1. trigonal SiGe in P-3m1, +2% isotropic strain within the (0001) plane: Tersoff (force field) atomic volume 21.9 Å3/atom
2. BaHgO2 in R-3m, -1.5% biaxial strain in the (0001) plane: GGA-PBEsol atomic volume 22.9 Å3/atom [lab value: unstrained BaHgO2 (P6322): volume = 20.59 Å³/atom (diffraction)]
3. zinc-blende AlP in F-43m, under uniaxial strain of +2% in the [001] direction: GGA-PBE atomic volume 21.1 Å3/atom
4. AlB2-type TiB2 in P6/mmm, at 3 GPa: GGA-PBE atomic volume 8.5 Å3/atom [lab value: TiB2 (P6/mmm) at ambient pressure: volume = 8.59 Å³/atom (diffraction)]
5. Pd in Fm-3m, +2.4% uniaxial strain along [001]: GFN1-xTB (tight binding) atomic volume 15.9 Å3/atom [lab value: unstrained Pd (Fm-3m): volume = 14.71 Å³/atom (diffraction)]
6. zincite (ZnO), -0.8% isotropic strain within the (0001) plane: WC atomic volume 11.8 Å3/atom [lab value: unstrained ZnO (P63mc): volume = 11.90 Å³/atom (293 K, diffraction)]
7. NaLi2Bi in Fm-3m: GGA-PBEsol atomic volume 20.7 Å3/atom
8. hexagonal Ti<sub>2</sub>InC in P6<sub>3</sub>/mmc: r²SCAN atomic volume 15.0 Å3/atom
9. orthorhombic SnSi<sub>3</sub> in Fmm2: GGA-PBEsol atomic volume 24.5 Å3/atom
10. trigonal HgZnSe<sub>2</sub> in P3m1: PET-OMAD-S (machine-learned potential) atomic volume 25.4 Å3/atom
11. antifluorite Li<sub>2</sub>Se in Fm-3m, +1% isotropic strain within the (001) plane: DFT-LDA atomic volume 17.2 Å3/atom [lab value: unstrained Li2Se (Fm-3m): volume = 18.05 Å³/atom (diffraction)]
12. zinc-blende CdSe, under uniaxial strain of -2.4% in the [001] direction: PW91 atomic volume 29.6 Å3/atom [lab value: unstrained CdSe (P63mc): volume = 28.05 Å³/atom (diffraction)]
13. hcp Cd in P6<sub>3</sub>/mmc, pressure: 1 GPa: r²SCAN atomic volume 21.5 Å3/atom [lab value: Cd (P63/mmc) at ambient pressure: volume = 21.59 Å³/atom (diffraction)]
14. alpha-GeTe in R3m: PET-OMAD-S (machine-learned potential) atomic volume 26.1 Å3/atom [lab value: GeTe (Fm-3m): volume = 27.27 Å³/atom (diffraction)]
15. zinc-blende GaAs, pressure: 3 GPa: PET-OMat-S (machine-learned potential) atomic volume 22.8 Å3/atom [lab value: GaAs (F-43m) at ambient pressure: volume = 22.59 Å³/atom (diffraction)]
16. rhombohedral GaBAs<sub>2</sub> in R3m, +0.8% isotropic strain within the (0001) plane: r²SCAN atomic volume 18.4 Å3/atom